First-principles data

| Crystal | Symmetry | Case | Theory | Remark | Result | experimental value |
|---|---|---|---|---|---|---|
| TiCrN₂ | P3̄m1, trigonal | biaxially strained by -1% in the (0001) plane | PBEsol | - | net moment 0.5 μB per atom | - |
| NiPdGeSi | Pmn2₁, orthorhombic | - | PBEsol | - | volume 14 Å³ per atom | - |
| ZrSi₂O₆ | C222, orthorhombic | - | PET-OMat-S (machine-learned potential) | - | volume 17 Å³ per atom | - |
| RhCuAl₄ | P4/mmm, tetragonal | - | PBE | - | density of states within about 0.2 eV of the Fermi level 0.481 states/eV per atom | - |
| AlGaNAs | P3m1 | - | PBEsol | - | density 4.738 g/cm³; mean distance to the nearest neighbour 2.072 Å; lattice constant a 3.540 Å; lattice constant c 11.99 Å; mean distance from the Al site to its first shell of neighbours 2.039 Å | - |
| willemite-II Si3N4 | I-43d | - | r²SCAN | - | energy of formation -1.2 eV per atom | Si3N4 (P63): formation enthalpy -828 kJ/mol (powder, 298.15 K, fluorine combustion calorimetry) |
| ordered In₀.₅Ga₀.₅Se | P3m1, trigonal | biaxially strained by +1.5% in the (0001) plane | PBE+D3(BJ) | - | calculated smallest direct gap 0.181 eV | - |
| Ti₆BSi₂ | P6̄2m, hexagonal | - | PBEsol | - | lattice constant a 6.727 Å; lattice constant c 3.279 Å; density 4.577 g/cm³; mean distance to the nearest neighbour 2.479 Å; shortest distance from B to its first shell of neighbours 2.296 Å; longest distance from B to its first shell of neighbours 2.296 Å | a = 6.801, c = 3.338 Å (diffraction) |
| Mg3S2Se | P-3m1 | - | LDA | - | lowest optical phonon at the zone centre (negative if imaginary) 115.3 cm⁻¹; mean electronic relative permittivity 5.888 | - |
| Na₂NbBiO₆ | R3, rhombohedral | - | PBEsol | - | energy of formation -1.9 eV per atom | - |
| In₂GaAlP₄ | P4̄m2, tetragonal | biaxially strained by +0.5% in the (001) plane | LDA | - | mean electron mass 0.11 electron masses | - |
| Nb₅N₆ | P6₃/mcm, hexagonal | - | PBEsol | - | lattice constant a 5.179 Å; lattice constant c 10.31 Å; density 7.608 g/cm³; mean distance to the nearest neighbour 2.138 Å | a = 5.193, c = 10.38 Å (diffraction) |
| W₃Ta₅ | P2/m, monoclinic | [001], [010] shear strain component = +3% | r²SCAN | - | density of states within about 0.2 eV of the Fermi level 0.740 states/eV per atom; energy relative to the unstrained cell 4.270 meV/atom; shear stress 2.534 GPa | - |
| zirconium diselenide | Pca2₁, orthorhombic | - | PBE | - | calculated band gap 0.5 eV | ZrSe2 (C6 (CdI2 type), P-3m1): optical gap 1.2 eV (298 K) |
| ordered Ta₀.₆Nb₀.₄C | R3̄m, rhombohedral | biaxially strained by +0.5% in the (0001) plane | PBEsol | - | lattice constant a 3.159 Å; lattice constant c 38.36 Å; density 11.85 g/cm³; mean distance to the nearest neighbour 2.224 Å; shortest distance from Nb to its first shell of neighbours 2.226 Å; longest distance from Nb to its first shell of neighbours 2.237 Å | - |
| Ba₂Fe₂OS₂F₂ | I4/mmm, tetragonal | - | PBEsol | - | volume 17 Å³ per atom | volume 18.03 Å³/atom (diffraction) |
| PdNi₃SiGe₃ | Pm, monoclinic | [001], [010] shear strain component = +3.38% | PET-OMat-S (machine-learned potential) | - | energy relative to the unstrained cell 3.307 meV/atom; shear stress 2.219 GPa | - |
| Be12Co | I4/mmm | - | PBE | - | density 2.652 g/cm³; mean distance to the nearest neighbour 2.125 Å; lattice constant a 7.153 Å; lattice constant c 4.089 Å; mean distance from the Co site to its 20 nearest neighbours 2.605 Å | density 2.493 g/cm³ (X-ray density), a = 7.237, c = 4.249 Å (ThMn12 type) |
| MgGaAlO₄ | Imma, orthorhombic | biaxially strained by -1.5% in the (001) plane | AM05 | - | mean electron mass 0.33 electron masses | - |
| YSc4In2N7 | Cm | +2.4% uniaxial strain along [010] | MACE-MPA-0+D3(BJ) (machine-learned potential) | - | volume 12 Å³ per atom | - |
| ZrSnSe4 | P-3m1 | - | r2SCAN+rVV10 | - | volume 26 Å³ per atom | - |
| W3NbS7Se | P3m1 | +2% biaxial strain in the (0001) plane | r2SCAN+D3(BJ) | - | volume 19 Å³ per atom | - |
| ordered Mg₀.₅Zn₀.₅O | R3̄m, rhombohedral | cell parameters taken from MgMnO₂ | PBE | without LO-TO splitting | top optical phonon 488 cm⁻¹ | - |
| Ge₂ZrTiO₆ | Pmm2, orthorhombic | - | r²SCAN | - | lowest optical phonon at the zone centre (negative if imaginary) -201.8 cm⁻¹ | - |